According to PBE, orthorhombic SnGeN2 (010) (space group Ima2) (7.7 Å film) (remark: doubtful: it includes the strain energy of another functional's geometry) has a surface energy of 1.0 J/m². According to PBE, the (110) surface of HfGeTe4 (space group Cmc21) (3.8 Å film) has an electron affinity of 3.7 eV. At the PBEsol level, TiMo2WFe8 (space group P3m1) shows a density of states within about 0.4 eV of the Fermi level of 1.370 states/eV per atom. At the r2SCAN level, trigonal Be2BiI (space group P3m1) (remark: doubtful: the gap is so narrow that the bands may be crossed or inverted) shows a calculated band gap of 0.1 eV. According to LDA, a neutral Ge vacancy (VGe) in Heusler LiPd2Ge (32-atom cell) has a density of states within about 0.4 eV of the Fermi level of 0.463 states/eV per atom. At the MACE-MPA-0 (machine-learned potential) level, galena (PbS) (space group Fm-3m) shows a shear modulus (Hill average) of 25.23 GPa, a Young's modulus (Hill average) of 64.80 GPa, an elastic constant C11 of 112.9 GPa, an elastic constant C12 of 18.52 GPa, an elastic constant C44 of 16.14 GPa and a Poisson's ratio (Hill average) of 0.284. As measured, it has a shear modulus of 31.9 GPa (galena, 298 K, Voigt-Reuss-Hill average), a Young's modulus of 84 GPa (cubic, 293 K, polycrystal average from single-crystal data), a C11 of 127 GPa (rock salt, 300 K), a C12 of 29.8 GPa (cubic), a C44 of 23 GPa (300 K) and a Poisson's ratio of 0.28 (rock salt, ultrasonic sound velocity). At the MEAM (force field) level, orthorhombic MnFe2 (001) (space group Fmmm) (6.0 Å film) shows a surface energy of 2.3 J/m². According to PBEsol, the (100) surface of CoNiGeSi (space group P21) (9.2 Å film) has a work function of 4.8 eV. At the PBE level, a neutral N vacancy (next to 2 Nb and 4 Zr) in ZrNbN2 (space group Pmma) (32-atom cell, from the pure elements) (remark: doubtful: it includes the strain energy of another functional's geometry) shows a formation energy of 3.3 eV. At the PBE+D4 level, cubic NaO3I (space group P213) shows a volume of 16 Å³ per atom. Experiment gives NaO3I (Pna21) a volume of 14.94 Å³/atom (diffraction). According to PBE, fcc Al (110) (8.5 Å film) (remark: doubtful) has a density of states within about 0.2 eV of the Fermi level of 0.577 states/eV per atom. According to PBEsol, a slab model of the (001) surface of MoGe2 (about 8 Å thick, with As for the outermost Ge) has a calculated band gap of 0.0 eV. At the r2SCAN level, orthorhombic Bi2O2IBr (space group Pmn21) shows a formation energy of -1.1 eV per atom. At the r2SCAN level, a slab model of the (100) surface of WIr (about 11 Å thick, with Rh for the outermost Ir) shows a density of states within about 0.2 eV of the Fermi level of 0.712 states/eV per atom. According to PBE, orthorhombic Zr3CN2 (010) (space group Immm) (9.2 Å film) (remark: doubtful: it includes the strain energy of another functional's geometry) has a surface energy of 1.4 J/m². According to HSE06, tetragonal scheelite BiVO4 (space group I41/a) has a calculated band gap of 3.3 eV.